Calculated properties

Q: What does DFT-HSE06 give for Ca2PtH4 (I4/mmm)?
A: The ΔE_f is -0.68 eV/atom.

Q: What does MACE-MPA-0 (machine-learned potential) give for OsLaH6 (R-3m) (remark: doubtful: it relaxed to a cell whose proportions differ from the given one's by over 8%)?
A: The min. optical phonon freq. at Γ (imag. as negative) is -362.3 cm-1.

Q: What does TASK give for Al2In2PAsSb2 (Fmm2) (+2% uniaxial strain along [100])?
A: The calculated direct gap E_g,dir is 1.363 eV.

Task: estimate the DFT-PBEsol result for V3Ba2O9 (P2_1) (+2.25% uniaxial deformation along [001], cell otherwise fixed) (remark: without LO-TO splitting).
Answer: highest Γ-point phonon frequency 904 cm-1

Task: estimate the DFT-PBEsol result for Mg4ZnSe2Te3 (I-4m2).
Answer: Debye temperature from elastic wave velocities 209.2 K

Q: What does SCAN give for Al2Li2Se3Te (C2)?
A: The calculated direct gap E_g,dir is 3.106 eV.

Q: What does evGW0@r2SCAN give for CsBrF2 (Pnnm) ((010) biaxial strain, ε = +1.5%)?
A: The calculated VBM–CBM gap is 8.18 eV.

As measured, unstrained Li (Im-3m) has a volume of 21.61 Å³/atom (293 K, diffraction).
Q: What does DFT-HSE06 give for bcc elemental lithium (uniaxial strain ε = +1.2% along [001])?
A: The mean atomic volume is 20.7 Å³ per atom.

Q: What does r2SCAN+rVV10 give for Ru4Sr2Ge2AsP (Amm2) ((100) biaxial strain, ε = -2%)?
A: The calculated VBM–CBM gap is 0.00 eV.

When unstrained CoPtO2 (delafossite, R-3m) is measured, the highest zone-centre phonon is 728 cm⁻¹ (A1g, highest of Raman-active modes only, Raman scattering).
Q: What does DFT-PBEsol give for delafossite CoPtO2 ((10-10) biaxial strain, ε = +3%) (remark: without LO-TO splitting)?
A: The highest Γ-point phonon frequency is 650 cm-1.

Task: estimate the DFT-PBEsol result for LaPdAuAg (R3m).
Answer: Debye temperature from elastic wave velocities 182.6 K

Task: estimate the DFT-r2SCAN result for Sn5CaTe6 (C2/m).
Answer: conduction-band effective mass 0.16 mₑ

Q: What does DFT-r2SCAN give for Ba3BrCl5 (Amm2)?
A: The min. optical phonon freq. at Γ (imag. as negative) is 30.70 cm-1, the average high-frequency dielectric constant is 3.119 and the directionally averaged long-wavelength refractive index is 1.766.

Experiment gives unstrained MoN (P63mc) a band gap of 0 eV (a metal, no gap).
Q: What does DFT-PBEsol give for molybdenum mononitride (MoN) (P6_3/mmc) ((10-10) biaxial strain, ε = +1.2%)?
A: The calculated VBM–CBM gap is 0.00 eV.

Q: What does PET-OMAD-S+D3(BJ) (machine-learned potential) give for Al8PAs5Sb2 (R3m)?
A: The bulk modulus B is 68 GPa.

Task: estimate the DFT-r2SCAN result for lithium nitrate (LiNO3) (R-3c).
Answer: calculated VBM–CBM gap 3.67 eV

Task: estimate the DFT-r2SCAN result for Al3Cu2CoCa3Sr3 (Cm).
Answer: shortest Sr nearest-neighbour distance 3.254 Å and longest center-to-vertex distance in the Sr coordination polyhedron 3.384 Å

As measured, unstrained BeO (wurtzite, P63mc) has a band gap of 10.6 eV.
Task: estimate the MN15 result for BeO (P42/mnm) (-2% uniaxial strain along [110]).
Answer: calculated VBM–CBM gap 10.76 eV

Q: What does DFT-PBEsol give for Cr3PtN (Pm-3m) (remark: not the ground state; doubtful)?
A: The DOS within ~0.4 eV of E_F is 1.246 states/eV per atom.

Q: What does DFT-PBEsol give for Ba4N2HI (R-3m)?
A: The hole effective mass (harmonic mean over directions) is 1.148 mₑ, the Hill-averaged shear modulus G_H is 19.20 GPa, the modulus of elasticity (Hill average) is 49.27 GPa, the elastic stiffness c11 is 66.93 GPa and the elastic stiffness c12 is 26.68 GPa.

Q: What does r2SCAN+rVV10 give for rhombohedral barium bismuth oxide (R-3) ((11-20) biaxial strain, ε = +2.25%) (remark: doubtful: the cells may differ in a second way, such as a distortion that only some of them made, so their differences needn't come from the stated change)?
A: The calculated direct gap E_g,dir is 1.267 eV.

Task: estimate the PET-MAD-S 1.6 (machine-learned potential) result for KRbLi2I4 (Amm2).
Answer: ΔE_f -1.67 eV/atom

When ZnSiAs2 (chalcopyrite, I-42d) is measured, the band gap is 1.7 eV (298 K).
Task: estimate the r2SCAN+rVV10 result for zinc silicon diarsenide (ZnSiAs2) (R3m).
Answer: calculated VBM–CBM gap 0.00 eV

Q: What does DFT-PBEsol give for PbZnSSe (P63mc)?
A: The average high-frequency dielectric constant is 8.191 and the directionally averaged long-wavelength refractive index is 2.862.